Within rev-vdW-DF2, Y4SeS2 (space group R-3m, rhombohedral) is found to have a density of states within about 0.2 eV of the Fermi level of 0.536 states/eV per atom.
YSc2In2N5 (space group R3m, rhombohedral) (+1.5% uniaxial strain along [0001]) was studied in PBEsol, where its hole mass (harmonic mean over directions) equals 0.411 m_e, its energy relative to the unstrained cell equals 2.561 meV/atom and its uniaxial stress, positive in tension equals 4.635 GPa.
Ga5Al2N7 (space group Imm2, orthorhombic) (Imm2 order with 29% unlike pairs) was studied in HSE06, where its calculated smallest direct gap equals 3.475 eV.
Within PBEsol+SOC, RbMnSb (space group P4/nmm, tetragonal) (remark: not the ground state) is found to have a net magnetic moment of 1.38 μB per atom.
HfTiNbGe (space group P4mm, tetragonal) was studied in r2SCAN+SOC, where its volume equals 17.7 Å³ per atom.
C34H20F4O2 (space group P-1) was studied in HSE06+D3(BJ) (remark: without LO-TO splitting), where its highest zone-center phonon frequency equals 3265 cm⁻¹.
Measurements on NpSb (NaCl type, Fm-3m) find an ordered moment of 2.5 μB (for Np). NpSb (space group P4/mmm) was studied in PBEsol+SOC, where its density of states within about 0.2 eV of the Fermi level equals 1.882 states/eV per atom, its largest spin moment on one atom equals 3.721 μB and its largest orbital moment on one atom, in size equals 3.315 μB.
Within LDA, U2Rh2Ga (space group P4/mbm, tetragonal) is found to have a net magnetic moment of 0.31 μB per atom.
FeCo3Ni3 (space group Cm, monoclinic) was studied in PBEsol, where its volume equals 10.5 Å³ per atom.
Within WC, ordered In0.5Ga0.5Al4As2Bi3 (space group Pm, monoclinic) is found to have a formation energy of -0.06 eV per atom.
Within r2SCAN+rVV10, FeCo3Ge (space group Cmcm, orthorhombic) (at 2 GPa) is found to have a density of states within about 0.2 eV of the Fermi level of 0.531 states/eV per atom, a spin polarisation near the Fermi level of -37.93 % and a largest spin moment on one atom of 3.026 μB.
SnMn2F6 (space group P-31m, trigonal) was studied in r²SCAN, where its net magnetic moment equals 1.11 μB per atom.
Within SevenNet-l3i5 (machine-learned potential), ordered Ba0.5Sr0.25Ca0.25Se0.75S0.25 (space group C2/m, monoclinic) (C2/m order with 42% unlike pairs) is found to have a volume of 32.1 Å³ per atom.
PdNi6Cu3Sn2 (space group P-3m1, trigonal) was studied in PBEsol, where its density of states within about 0.4 eV of the Fermi level equals 0.725 states/eV per atom.
Measurements on unstrained CuCr2S4 (Fd-3m) find a volume of 16.91 Å³/atom (diffraction). CuCr2S4 (space group I41/amd, tetragonal) (+1% biaxial strain in the (001) plane) was studied in SevenNet-0 (machine-learned potential), where its volume equals 17.2 Å³ per atom.
Zn3InAlSe6 (space group R3, rhombohedral) (-1.5% biaxial strain in the (0001) plane) was studied in r²SCAN, where its volume equals 24.2 Å³ per atom.
Within HSE06, ordered In0.4Al0.2Ga0.4P0.8As0.2 (space group Cm, monoclinic) is found to have a calculated band gap of 1.91 eV.
MnFe8Pt3Pd4 (space group P4mm, tetragonal) was studied in PBEsol, where its bulk modulus equals 203 GPa.
Within PBEsol, DyRuNi (space group Imma, orthorhombic) is found to have a density of states within about 0.2 eV of the Fermi level of 2.699 states/eV per atom, a spin polarisation near the Fermi level of -70.50 % and a largest spin moment on one atom of 4.701 μB.
Within optB88-vdW, RuPtNi4Si6 (space group Pmm2) is found to have a density of states within about 0.4 eV of the Fermi level of 0.270 states/eV per atom.
ordered Ga0.5Al0.5P0.5Sb0.5 (space group P3m1, trigonal) (+1.12% shear strain between [0001] and [11-20]) was studied in PBEsol (remark: without LO-TO splitting), where its highest zone-center phonon frequency equals 416 cm⁻¹.
Measurements on C4H6N4O3S2 (P-1) find a = 5.282, b = 8.929, c = 9.352 Å (single crystal, 100 K, single-crystal X-ray diffraction, on the paper's own axes). Within r2SCAN+D3(BJ), C4H6N4O3S2 (space group P-1, triclinic) is found to have a lattice constant a of 5.238 Å, a lattice constant b of 8.816 Å, a lattice constant c of 9.224 Å, a density of 1.857 g/cm³, a mean distance to the nearest neighbour of 1.223 Å and a shortest distance from H to its first shell of neighbours of 1.021 Å.
Within HSE06+D3(BJ), C4H6As10 (space group P21/c, monoclinic) (at 0.5 GPa) is found to have a calculated band gap of 0.59 eV.
Within optPBE-vdW, AuSnSb (space group P-43m, cubic) (remark: doubtful) is found to have a density of states within about 0.4 eV of the Fermi level of 0.377 states/eV per atom and an energy relative to the F-43m order of 8.270 meV/atom.